{"compound": "wurtzite InAs", "space_group": "P63mc", "measured": "a = 4.274 Å (wurtzite); InAs (sphalerite, F-43m): density 5.66 g/cm³", "method": "GGA-PBE", "cell parameter a [Å]": 4.368, "c-axis lattice parameter [Å]": 7.176, "theoretical density [g/cm3]": 5.314, "mean distance to the closest neighbouring atom [Å]": 2.678, "d_min(As–first shell) [Å]": 2.678, "d_max from As to its first coordination shell [Å]": 2.687}
{"compound": "trigonal MgCd3Cu2O6", "space_group": "P3m1", "system": "(0001) in-plane biaxial strain of +1.6%", "method": "PET-OMat-S (machine-learned potential)", "strain-induced change in total energy [meV atom⁻¹]": 2.549, "mean in-plane stress σ∥ (positive = tensile) [GPa]": 1.818}
{"compound": "monoclinic InGa5N6", "space_group": "Cm", "system": "(001) in-plane biaxial strain of -2%", "method": "GFN1-xTB (tight binding)", "mean atomic volume [Å³ per atom]": 13.3}
{"compound": "tetragonal Ba2RuTaO6", "space_group": "P4/mmm", "method": "GGA-PBEsol", "theoretical density [g/cm3]": 8.195, "mean distance to the closest neighbouring atom [Å]": 2.152, "cell parameter a [Å]": 4.055, "c-axis lattice parameter [Å]": 8.043, "mean first-shell distance at the Ba site [Å]": 2.749}
{"compound": "zinc blende ZnS", "space_group": "F-43m", "system": "(001) in-plane biaxial strain of -1.5%", "measured": "unstrained ZnS (F-43m): volume 20.51 Å³/atom (diffraction)", "method": "PBE+D3(BJ)", "mean atomic volume [Å³ per atom]": 19.1}
{"compound": "monoclinic ZrNbRu2Si2", "space_group": "Pm", "system": "pressurized to 2 GPa", "method": "GGA-PBEsol", "DOS within ~0.4 eV of EF [states/eV per atom]": 0.618}
{"compound": "trigonal Zn2SeS", "space_group": "P3m1", "system": "ordered P3m1 structure with 25% unlike-atom pairs", "method": "GLLB-SC", "calculated bandgap energy [eV]": 2.64}
{"compound": "tetragonal Ba2BiNbO6", "space_group": "P4/mmm", "method": "MACE-MPA-0 (machine-learned potential)", "remark": "without LO-TO splitting", "maximum zone-center phonon frequency (no LO-TO splitting) [1/cm]": 672}
{"compound": "CuPt-ordered In2PAs", "method": "PBE+D3(BJ)", "lowest optical phonon frequency at Γ (imaginary shown as negative) [1/cm]": 42.90}
{"compound": "tetragonal Ru4Rh", "space_group": "I4/mmm", "method": "r2SCAN+rVV10", "calculated bandgap energy [eV]": 0.00}
{"compound": "tetragonal Hf2TiC3", "space_group": "I4/mmm", "method": "PET-MAD-S 1.6 (machine-learned potential)", "remark": "without LO-TO splitting", "maximum zone-center phonon frequency (no LO-TO splitting) [1/cm]": 687}
{"compound": "trigonal CO2", "space_group": "P3221", "method": "GGA-PBE", "remark": "doubtful: it includes the strain energy of another functional's geometry", "total energy with respect to the P6422 structure [meV atom⁻¹]": -141.5}
{"compound": "Li2TaNbSe6", "space_group": "P4/m", "method": "SevenNet-l3i5 (machine-learned potential)", "Hill shear modulus [GPa]": 17.02, "E_VRH [GPa]": 47.12, "single-crystal elastic constant C11 [GPa]": 89.24, "single-crystal elastic constant C12 [GPa]": 67.04, "single-crystal elastic constant C13 [GPa]": 36.29, "single-crystal elastic constant C33 [GPa]": 160.8}
{"compound": "cubic BaTiO3", "space_group": "Pm-3m", "measured": "band gap 3.41 eV (thermal gap from high-temperature equilibrium conductivity (above 600 C), conductivity minimum vs PO2)", "method": "mBJ", "calculated Eg^dir [eV]": 2.878}
{"compound": "trigonal Ba2SrZr3O9", "space_group": "P-3m1", "method": "GGA-PBE", "calculated Eg^dir [eV]": 3.391}
{"compound": "rhombohedral NiHgAl4", "space_group": "R-3m", "system": "(0001) in-plane biaxial strain of -2%", "method": "MACE-MPA-0 (machine-learned potential)", "mean atomic volume [Å³ per atom]": 17.3}
{"compound": "rhombohedral IrNi2Cu2", "space_group": "R-3m", "method": "revPBE", "DOS within ~0.2 eV of EF [states/eV per atom]": 1.141}
{"compound": "K2PdC2", "space_group": "P-3m1", "measured": "smallest direct gap 2.55 eV (powder, diffuse reflectance)", "method": "HSE06@PBE", "calculated Eg^dir [eV]": 2.333}
{"compound": "rhombohedral Si2GeSn", "space_group": "R3m", "system": "(0001) biaxial strain, ε∥ = -3.6%, ε⊥ = 0", "method": "GGA-PBEsol", "mean distance to the closest neighbouring atom [Å]": 2.396, "d_min(Sn–first shell) [Å]": 2.515, "d_max from Sn to its first coordination shell [Å]": 2.548}
{"compound": "CdSiBi2", "space_group": "P-4m2", "method": "GGA-PBE", "calculated bandgap energy [eV]": 0.00}
{"compound": "cubic SrTiO3", "space_group": "Pm-3m", "system": "(111) biaxial strain, ε∥ = +1.5%, ε⊥ = 0", "measured": "unstrained SrTiO3 (perovskite, Pm-3m): smallest direct gap 3.75 eV (ellipsometry)", "method": "GGA-PBEsol", "calculated Eg^dir [eV]": 2.050}
{"compound": "tetragonal Mg2SnSiN4", "space_group": "I-4", "system": "(001) in-plane biaxial strain of +1.5%", "method": "GGA-PBEsol", "cell parameter a [Å]": 4.782, "c-axis lattice parameter [Å]": 8.604, "theoretical density [g/cm3]": 4.244, "mean distance to the closest neighbouring atom [Å]": 1.890, "d_min(Si–first shell) [Å]": 1.768, "d_max from Si to its first coordination shell [Å]": 1.768}
{"compound": "WMoTe4", "space_group": "P-3m1", "system": "+1.5% biaxial strain in the (0001) plane, other dimensions held", "method": "rev-vdW-DF2", "mean distance to the closest neighbouring atom [Å]": 2.745, "d_min(W–first shell) [Å]": 2.747, "d_max from W to its first coordination shell [Å]": 2.747}
{"compound": "rhombohedral Ru2Co4InAl", "space_group": "R-3m", "method": "GGA-PBE", "theoretical density [g/cm3]": 9.044, "mean distance to the closest neighbouring atom [Å]": 2.499, "cell parameter a [Å]": 4.211, "c-axis lattice parameter [Å]": 20.79, "avg. NN distance at the Ru site (14 neighbors) [Å]": 2.757}
{"compound": "AlB3N4", "space_group": "Imm2", "method": "r²SCAN", "remark": "doubtful: it includes the strain energy of another functional's geometry", "formation energy [eV per atom]": -0.94}
{"compound": "monoclinic Pb3Ti2SnO9", "space_group": "Pm", "method": "r2SCAN0", "calculated Eg^dir [eV]": 4.531}
{"compound": "trigonal HfTi4Se10", "space_group": "P-3m1", "system": "pressurized to 3 GPa", "method": "PBE+D3(BJ)", "(V − V0)/V0 [%]": -5.756}
{"compound": "Ti2RuCu", "space_group": "P4mm", "method": "GGA-PBE", "DOS within ~0.2 eV of EF [states/eV per atom]": 0.981, "⟨vF⟩ [10⁵ m/s]": 2.583}
{"compound": "SnSi2CGe2", "space_group": "P3m1", "method": "optB86b-vdW", "mean atomic volume [Å³ per atom]": 18.3}
{"compound": "hexagonal MoFeCdAl9", "space_group": "P-6m2", "method": "GGA-PBE", "DOS within ~0.4 eV of EF [states/eV per atom]": 0.473}
{"compound": "1T-HfSe2", "space_group": "P-3m1", "system": "uniaxial strain ∥ [11-20]: -1.5%, transverse dimensions constant", "method": "rev-vdW-DF2", "lowest optical phonon frequency at Γ (imaginary shown as negative) [1/cm]": 98.14}
{"compound": "monoclinic Ga5Al3N8", "space_group": "Cm", "system": "uniaxial strain ∥ [001]: -1.5%", "method": "GGA-PBEsol", "calculated Eg^dir [eV]": 2.679}